Task: estimate the r²SCAN result for the (11-20) surface plane of Sc4Cu2ZnAl in No. 166 (9.3 Å film).
Answer: mean NN distance 2.715 Å, separation of the film's two opposite outermost atomic planes 7.279 Å and smallest interatomic separation 2.624 Å

Task: estimate the rev-vdW-DF2 result for the (100) surface of LaPtGe3 in P2/m (12.7 Å film).
Answer: work function Φ 3.93 eV

Task: estimate the HSE06 result for the (100) surface plane of Sc2Ru3Al in No. 65 (8.7 Å film) (remark: doubtful).
Answer: electronic DOS in a window of about ±0.2 eV centered on the Fermi energy 0.418 states/eV per atom

Task: estimate the r²SCAN result for a neutral Sc vacancy (13-fold site) in Sc4RuAg3 in P4/mmm (32-atom cell).
Answer: average nearest-neighbor outward relaxation at the defect site -0.076 Å and maximum change in position of a host atom 0.352 Å

Q: What does r²SCAN give for a slab model of the (0001) surface of NbNi3 (about 13 Å thick, with V for the outermost Nb)?
A: The magnetization M is 0.12 μB/atom.

Task: estimate the r²SCAN result for Hf substituting for Mo in wolframite-type magnesium molybdate in No. 13 (1 in 4).
Answer: a 4.688 Å, b-axis length 5.732 Å, c-axis lattice parameter 5.017 Å, average distance from the dopant site to its 4 nearest neighbors 2.053 Å and relative change in mean atomic volume 3.235 %

Q: What does EAM (force field) give for Ti7Ni3 in No. 186?
A: The shear modulus (VRH average) is 21.08 GPa, the Young's modulus (Voigt–Reuss–Hill average) is 59.45 GPa, the elastic stiffness coefficient c11 is 143.9 GPa, the elastic stiffness coefficient c12 is 82.67 GPa, the elastic stiffness coefficient c13 is 104.3 GPa and the elastic stiffness coefficient c33 is 120.6 GPa.

Task: estimate the LDA result for the (100) surface plane of MnPdNiGa in No. 119 (9.5 Å film).
Answer: electronic DOS in a window of about ±0.2 eV centered on the Fermi energy 0.612 states/eV per atom, spin polarization near EF -26.42 % and maximum local spin moment 3.882 μ_B

Q: What does r²SCAN give for Pb substituting for Bi in Ba2BiTaO6 in R-3 (1 in 4)?
A: The substitutional energy is 0.85 eV.

Task: estimate the HSE06 result for the (010) surface plane of Ba2N2At in No. 15 (6.6 Å film).
Answer: electronic DOS in a window of about ±0.2 eV centered on the Fermi energy 0.228 states/eV per atom

Q: What does HSE06 give for a neutral Pt-on-Ru antisite defect (6-fold site) in La8Ru3Pt2 in No. 2 (26-atom cell, from the pure elements) (remark: doubtful: it includes the strain energy of another functional's geometry)?
A: The defect formation enthalpy ΔHf is -1.85 eV.

Task: estimate the r²SCAN result for MnCuGa in No. 194.
Answer: a 4.162 Å, c-axis lattice parameter 5.433 Å, ρ_calc 7.669 g cm⁻³, mean NN distance 2.507 Å and smallest interatomic separation 2.403 Å

Task: estimate the SOGGA result for a neutral Ag monovacancy (site 2 of 2) in PdAg2 in No. 62 (36-atom cell).
Answer: electronic DOS in a window of about ±0.4 eV centered on the Fermi energy 0.402 states/eV per atom

Task: estimate the HISS result for the (11-20) surface of SrZnOTe in P63mc (10.4 Å film) (remark: doubtful: it includes the strain energy of another functional's geometry).
Answer: surface energy 0.46 J/m^2

Task: estimate the HSE06 result for Ti2NiB2 in No. 127.
Answer: electronic DOS in a window of about ±0.4 eV centered on the Fermi energy 0.351 states/eV per atom

Q: What does r²SCAN give for Co35Sb in No. 187?
A: The a is 7.469 Å and the c-axis lattice parameter is 8.104 Å.

Q: What does r2SCAN+SOC give for the (001) surface plane of zirconium monogermanide (ZrGe) in No. 62 (10.7 Å film)?
A: The work function Φ is 3.77 eV.

Q: What does optB88-vdW give for Cd substituting for Al in CaGa3Al in No. 107 (1 in 9)?
A: The electronic DOS in a window of about ±0.4 eV centered on the Fermi energy is 0.261 states/eV per atom.

Task: estimate the WC result for the (110) surface plane of RuPdP in No. 216 (9.8 Å film) (remark: doubtful: it includes the strain energy of another functional's geometry).
Answer: surface energy 1.79 J/m^2

Q: What does r²SCAN give for Sc4C2STe in No. 38?
A: The electronic DOS in a window of about ±0.4 eV centered on the Fermi energy is 0.199 states/eV per atom.

Task: estimate the HSE06 result for IrPtSi in No. 216 (remark: doubtful: it includes the strain energy of another functional's geometry).
Answer: E_f -0.83 eV atom⁻¹

Task: estimate the LAK result for a sheet of SnSSe in P63mc (2 layers).
Answer: electron band mass 0.35 m₀

Q: What does PET-OMat-S (machine-learned potential) give for the (10-10) surface plane of La6IrCo in No. 148 (5.9 Å film)?
A: The surface energy is 0.38 J/m^2.

Q: What does BEEF-vdW give for Sn2SiGeS4Se4 in No. 1?
A: The electron band mass is 0.55 m₀.

Task: estimate the BEEF-vdW result for La substituting for Ba (next to 4 Ag and 3 Cu) in Ba2AgCu in No. 26 (1 in 16) (remark: doubtful: it includes the strain energy of another functional's geometry).
Answer: substitutional energy 0.35 eV

Q: What does PBEsol give for Ca substituting for Ti in antiferrodistortive strontium titanium trioxide (1 in 8) (remark: doubtful: the moment doesn't fit the electron count, so bands are partly filled on this k-mesh)?
A: The calculated width of the largest electronic gap close to EF is 2.007 eV and the calculated energy gap between occupied and unoccupied states is 0.000 eV.
As measured, undoped SrTiO3 (perovskite, I4/mcm) has a band gap of 3.26 eV (single crystal, 3 K, optical absorption).

Q: What does LDA give for KLiMgO2 in C2/m?
A: The calculated Eg is 3.39 eV.

Q: What does PBEsol give for Cu substituting for Ni (site 2 of 3) in Sr2Ni4Ga3Sn in No. 21 (1 in 12)?
A: The electronic DOS in a window of about ±0.4 eV centered on the Fermi energy is 0.578 states/eV per atom.

Q: What does HSE06 give for As substituting for C in trigonal silver fulminate (AgNCO) (1 in 6)?
A: The calculated width of the largest electronic gap close to EF is 2.361 eV, the calculated energy gap between occupied and unoccupied states is 2.361 eV, the net μ_spin per cell is 1 μ_B and the maximum local spin moment is 0.307 μ_B.

Task: estimate the PBEsol result for a neutral Cu interstitial in Na2CdSiSe4 in I-42m (32-atom cell).
Answer: calculated width of the largest electronic gap close to EF 1.387 eV and calculated energy gap between occupied and unoccupied states 0.000 eV

Q: What does r²SCAN give for IrCu3 in No. 166?
A: The electronic DOS in a window of about ±0.2 eV centered on the Fermi energy is 0.550 states/eV per atom.

Task: estimate the r²SCAN result for Mo12Sn3Pb in No. 202.
Answer: V/N 16.7 Å^3/atom